Simulation summary

HSE06 run on Li5AgAs2 (space group P3m1) finished: computed least direct gap = 1.37 eV, density = 3.74 g/cm³
r2SCAN run on LaRh2B2C (space group I4/mmm) finished: magnetic moment = 0.0 μB per atom
r2SCAN+rVV10 run on LiAlF4 (space group P3121) finished: magnetic moment = 0.0 μB per atom
r2SCAN+rVV10 run on SrCaPd10H (space group Cmmm) finished: density = 9.03 g/cm³, energy above competing phases = 44 meV/atom, cohesive energy = 4.25 eV/atom, states at Fermi level = 0.86 per eV per atom
r2SCAN run on TlMnTe2 (space group I-4m2) finished: highest vibration at Γ, without the longitudinal shift = 224 cm⁻¹, lowest optical vibration = 30 cm⁻¹, frequency of Tl in step with its own copies = 27 cm⁻¹
r2SCAN run on cesium trifluorostannate (CsSnF3) (space group R3c) finished: density = 4.40 g/cm³, energy above competing phases = 41 meV/atom, cohesive energy = 3.99 eV/atom
r2SCAN+rVV10 run on CsAuH2 (space group I4/mcm) finished: computed band gap = 2.2 eV
r2SCAN run on Na3Pd4As4 (space group Pmmm) finished: magnetic moment = 0.0 μB per atom
r2SCAN+rVV10 run on BiMg3Br3 (space group Pm-3m) finished: hole mass in the heaviest direction = 0.62 mₑ, holes' distance to the next band at their edge = 0.00 eV, electrons' least distance to the next band, among the states near their edge = 0.00 eV, holes' least distance to the next band, among the states near their edge = 0.00 eV, greatest mass of either carrier in any direction = 0.62 mₑ, greater of the two carriers' density-of-states masses = 1.49 mₑ
HSE06 run on Li2TiTeO6 (space group Pnn2) finished: computed least direct gap = 4.23 eV, computed band gap with spin-orbit coupling = 4.23 eV; vs experiment: band gap = 3.67 eV
r2SCAN run on double perovskite Na2LiAlH6 finished: highest vibration at Γ, without the longitudinal shift = 1702 cm⁻¹
r2SCAN run on ordered SnSe0.5S0.5 (space group R3m) finished: hole mass in the heaviest direction = 0.24 mₑ, holes' distance to the next band at their edge = 2.71 eV, electrons' least distance to the next band, among the states near their edge = 1.14 eV, holes' least distance to the next band, among the states near their edge = 2.59 eV, greatest mass of either carrier in any direction = 0.24 mₑ
r2SCAN+rVV10 run on Zr5Os (space group Cmcm) finished: density = 8.25 g/cm³, energy above competing phases = 76 meV/atom, cohesive energy = 6.54 eV/atom, states at Fermi level = 1.13 per eV per atom
r2SCAN run on BeSnN2 (space group Pna21) finished: density = 5.91 g/cm³, energy above competing phases = 57 meV/atom, cohesive energy = 4.62 eV/atom
r2SCAN run on Ca2Mg(BO3)2 (space group R-3m) finished: density = 3.18 g/cm³, cohesive energy = 6.21 eV/atom
r2SCAN+rVV10 run on ZnAl2GeN4 (space group I-4) finished: density = 4.78 g/cm³, energy above competing phases = 24 meV/atom, cohesive energy = 5.07 eV/atom
r2SCAN, of the electrons alone, at long wavelengths run on Hf2Te4O11Cl2 (space group P-1) finished: birefringence = 0.213, refractive index = 2.072
PBEsol run on LiZnGe (space group P4/nmm) finished: magnetic moment = 0.0 μB per atom
r2SCAN+rVV10 run on BaPb2S3 (space group C2/m) finished: density = 6.32 g/cm³, cohesive energy = 4.19 eV/atom
r2SCAN run on hexagonal La2O3 (space group P-3m1) finished: electronic permittivity by r2SCAN = 4.45; vs experiment: electronic permittivity = 4 (refractive index squared)
strained cells' levels (r2SCAN, without spin-orbit coupling) run on zincblende zinc(II) sulfide (space group F-43m), temperature: 300, bands: hse06, carriers: holes, doping: 19 finished: holes' deformation potential = 2.0 eV
HSE06 run on inverse perovskite lithium strontium hydride finished: computed least direct gap = 3.95 eV
r2SCAN+U run on Ca2MgMoO6 (space group P21/c) finished: volume = 12 Å³ per atom
r2SCAN run on Mg2CoCuAl4 (space group Amm2) finished: density = 3.66 g/cm³, energy above competing phases = 71 meV/atom, cohesive energy = 3.50 eV/atom, states at Fermi level = 0.33 per eV per atom